Calculated properties

compound	space group	system	theory	remark	result	lab value
TiWO5	Cc	-	LDA	doubtful: it includes the strain energy of another functional's geometry	formation energy -2.8 eV per atom	-
tetragonal Mn₂Bi₂O₃Se₂	I4/mmm	under uniaxial strain of +1% in the [100] direction	PBE	not the ground state	volume 17 Å³ per atom	-
trigonal CuPtMn	P3m1	-	PBE	not the ground state	volume 14 Å³ per atom	-
CuSnP2	I-42d	-	r2SCAN	doubtful: it includes the strain energy of another functional's geometry	formation energy 0.0 eV per atom	-
orthorhombic Al₃P₂As	Pmn2₁	-	r2SCAN	-	volume 21 Å³ per atom	-
trigonal MoW₃SSe₇	P3m1	+2% biaxial strain in (0001), no Poisson relaxation	rev-vdW-DF2	-	electron effective mass 0.47 electron masses	-
tetragonal PZT 50/50	P4mm	-1.2% (001) biaxial strain	PET-OMat-S (machine-learned potential)	-	energy relative to the unstrained cell 0.729 meV/atom; mean in-plane stress, positive in tension -0.645 GPa	-
zinc-blende ZnS	-	at 2 GPa	PBE	-	volume 20 Å³ per atom	ZnS (F-43m) at ambient pressure: volume = 19.78 Å³/atom (diffraction)
trigonal ZrHfSe₃Te	P3m1	+1% (0001) biaxial strain	rev-vdW-DF2	-	density of states within about 0.2 eV of the Fermi level 0.192 states/eV per atom	-
tetragonal niobium arsenide	I4₁md	-1.2% (001) biaxial strain	PBEsol	-	strain normal to the (001) plane 1.441 %	-
monoclinic W₄Se₅Te₃	Cm	+0.8% (100) biaxial strain	PBE+D3(BJ)	-	lattice constant a 26.97 Å; lattice constant b 3.386 Å; lattice constant c 5.859 Å; density 9.622 g/cm³; mean distance to the nearest neighbour 2.588 Å; shortest distance from Se to its first shell of neighbours 2.532 Å	-
trigonal AlBaGeH	P3m1	-	PBEsol	without LO-TO splitting	highest zone-center phonon 1244 cm⁻¹	highest zone-centre phonon = 1250 cm⁻¹ (powder, infrared and inelastic neutron scattering)
monoclinic Ni₃RuGe₃Si	Pm	-	PBEsol	-	density of states within about 0.2 eV of the Fermi level 0.271 states/eV per atom	-
rhombohedral ZnCdSi₂O₆	R3	+4.5% (0001) biaxial strain	GLLB-SC	-	calculated smallest direct gap 4.830 eV	-
monoclinic Ti₂P₃I₃	Pm	-	PBE+D3(BJ)	-	volume 24 Å³ per atom	-
tetragonal Au₂LaSi₂	I4/mmm	lattice fixed to that of LaMn₂Si₂	PBE	-	mean distance to the nearest neighbour 2.533 Å; mean distance from the Au site to its 4 nearest neighbours 2.511 Å	-
orthorhombic SnGeSi₂O₈	Cmm2	under uniaxial strain of -2% in the [100] direction	HSE06@PBE	-	calculated band gap 4.1 eV	-
orthorhombic Ge₃Si₃N₈	Imm2	under uniaxial strain of +1.5% in the [100] direction	PBE0@PBE	-	calculated band gap 3.9 eV	-
tetragonal BiInCa₃Ba₃O₂	P4̄m2	-	PBE	-	lowest optical phonon at the zone centre (negative if imaginary) -126.4 cm⁻¹	-
rhombohedral Au₅Sb	R32	+0.8% (0001) biaxial strain	PET-OMat-S (machine-learned potential)	-	energy relative to the unstrained cell 0.500 meV/atom; mean in-plane stress, positive in tension 0.554 GPa	-
trigonal niobium disulfide	P3̄m1	+1% (0001) biaxial strain	optB88-vdW	without LO-TO splitting	highest zone-center phonon 374 cm⁻¹	unstrained NbS2 (3-layer polytype, R3m): highest zone-centre phonon = 450 cm⁻¹ (Raman spectroscopy)
orthorhombic chromium arsenate	Cmcm	-	HSEsol	not the ground state	calculated band gap 3.0 eV	-
beta-quartz germanium dioxide	-	-	SCAN	-	electron effective mass 0.38 electron masses	-
MnP-type zirconium monotelluride	-	under uniaxial strain of +0.5% in the [100] direction	PBE	-	volume 25 Å³ per atom	unstrained ZrTe (Pnma): volume = 24.20 Å³/atom (293 K, diffraction)